orthorhombic BaAlCuS3 (Cmcm) by r2SCAN => volume 20.1 Å³/atom
hexagonal nickel disulphide (P6_3mc) by r2SCAN+D3(BJ) => volume 16.1 Å³/atom; vs lab value: NiS2 (Pa-3): volume = 15.33 Å³/atom (diffraction)
Pd3Au2Al (Cmmm), -1% biaxial strain in the (001) plane by r2SCAN => volume 15.5 Å³/atom
orthorhombic AuCuZn2 (Pmmn) by PET-OMat-S (machine-learned potential) => volume 14.6 Å³/atom; vs lab value: AuCuZn2 (Fm-3m): volume = 14.26 Å³/atom (diffraction)
monoclinic GaInAl2N4 (C2/m), +0.75% uniaxial deformation along [001] by PBEsol => volume 9.7 Å³/atom
CoAu2CuGe2 (Immm) by PBEsol => volume 15.0 Å³/atom
orthorhombic Lu2Co3NiSi4 (Ibam), ordered Ibam structure with 50% unlike-atom pairs by r2SCAN => volume 14.0 Å³/atom
cubic CaPb3 (Pm-3m) by r2SCAN => volume 29.8 Å³/atom; vs lab value: volume = 29.25 Å³/atom (diffraction)
cubic MgZr3N4 (Pm-3m) by HSE06 => volume 11.5 Å³/atom
tetragonal YGaH4F2 (I4/mmm) by PBEsol => volume 15.1 Å³/atom
rhombohedral B2PSb (R3m) by HSE06 => volume 14.7 Å³/atom
monoclinic Ga2SnGeO7 (Cm) by SG4 => volume 12.1 Å³/atom
monoclinic Mn5B2 (C2/c), +2% uniaxial deformation along [010] by CHGNet 0.3.0 (machine-learned potential) => volume 9.4 Å³/atom
trigonal AlBNAs (P3m1) by r2SCAN+rVV10 => volume 12.3 Å³/atom
tetragonal ZnHfN2 (I4_1/amd) by PET-MAD-S 1.6 (machine-learned potential) => volume 11.2 Å³/atom
trigonal ScGe2SbTe5 (P3m1), (0001)-plane biaxial strain: +2% by rev-vdW-DF2 => volume 29.8 Å³/atom
tetragonal LiSmS2 (P4/mmm) by MACE-MPA-0 (machine-learned potential) => volume 21.7 Å³/atom
orthorhombic ScInGe (Cmcm) by SOGGA => volume 19.9 Å³/atom
Li2SOH2 (P1), P1 order with 58% unlike pairs by PBEsol => volume 11.1 Å³/atom
tetragonal YGa3 (I4/mmm) by PBEsol => volume 19.1 Å³/atom
tetragonal NiIrCu6 (P4/mmm), (001)-plane biaxial strain: +1% by SOGGA => volume 11.5 Å³/atom
trigonal Ru4RhNi (P3m1) by HSE06 => volume 12.9 Å³/atom
tetragonal K2BaIrO4 (I-4m2) by r2SCAN => volume 17.6 Å³/atom
LiMnPO (Pmma) by MACE-MPA-0 (machine-learned potential) => volume 14.8 Å³/atom
hexagonal WNi7 (P-6m2), +1.5% uniaxial deformation along [1-100] by r2SCAN => volume 11.1 Å³/atom
tetragonal Hf2Ru3N5 (I4/mmm) by r2SCAN => volume 10.6 Å³/atom
trigonal HfSnSe4 (P-3m1) by r2SCAN+rVV10 => volume 25.8 Å³/atom
trigonal RuAuF6 (P-31c) by r2SCAN => volume 14.5 Å³/atom
cubic barium erbium niobate (Fm-3m) by PBEsol => volume 14.7 Å³/atom
monoclinic FeAuSb4 (P2/m), (001)-plane biaxial strain: -3% by r2SCAN => volume 21.9 Å³/atom
YCo5 (P6/mmm), +2% uniaxial strain along [11-20] by PBEsol => volume 13.2 Å³/atom; vs lab value: unstrained YCo5 (P6/mmm): volume = 14.06 Å³/atom (diffraction)
anti-La2O3-type trimagnesium dinitride, (11-20)-plane biaxial strain: -3% by PBEsol => volume 11.1 Å³/atom